Simulation summary

InPd2Lu2 (space group P4/mbm), (100)-oriented surface, film 11.3 angstroms in thickness by GGA-PBEsol (remark: doubtful) → density of states N(E) averaged over approximately EF ± 0.2 eV 0.552 states/eV per atom
ZnMnS2 (space group P4/mmm), (110)-oriented surface, film 7.3 angstroms in thickness by DFT-LDA → E_surf 0.61 J/m2
GeSiO4 (space group P21) by GGA-PBEsol → volume per atom 14.6 Å^3/atom
GaBP2 (space group R3m), (11-20)-oriented surface, film 7.1 angstroms in thickness by GGA-PBEsol → E_surf 0.76 J/m2
CoB (space group Pnma), (100)-oriented surface, film 10.2 angstroms in thickness by MACE-MPA-0 (machine-learned potential) → E_surf 2.61 J/m2
TiWO4 (space group Pmma), (100)-oriented surface, film 7.9 angstroms in thickness by r2SCAN meta-GGA → work function 4.54 eV
WNbTaP3 (space group Amm2) by GGA-PBE (remark: doubtful: it includes the strain energy of another functional's geometry) → ΔHf -0.82 eV atom⁻¹
BiSnSbTe4 (space group P21/m), two-dimensional crystal, 1L by DFT-LDA → conduction band minimum below the vacuum level 4.46 eV
PbK2SiTe4 (space group C2/m) by PW91 → density of states N(E) averaged over approximately EF ± 0.4 eV 0.523 states/eV per atom
Al3Ga2As5 (space group Cm), (11-20)-oriented surface, film 4.0 angstroms in thickness by GGA-PBEsol → ionisation energy 5.48 eV
GeSi2N4 (space group Imma) by AM05 → theoretical largest energy gap near the Fermi level 1.883 eV, theoretical E_gap (HOMO-LUMO) 1.883 eV
W2Se3Te (space group Pmc21), two-dimensional crystal, N = 2 layers by PBE+D3(BJ) (remark: doubtful) → conduction band minimum below the vacuum level 4.10 eV
AlAg (space group R-3m) by GGA-PBE → density of states N(E) averaged over approximately EF ± 0.2 eV 0.293 states/eV per atom
Nb2O5 (space group Pmmn), (010) surface, 19.3 Å film by GGA-PBEsol → E_surf 0.72 J/m2
W2SSe3 (space group P2/m) by PBE+D3(BJ) → theoretical electronic band gap 0.82 eV
LiRuIn2 (space group Fm-3m) by GGA-PBE → a 6.524 Å; vs observed: a = 6.439 Å (diffraction)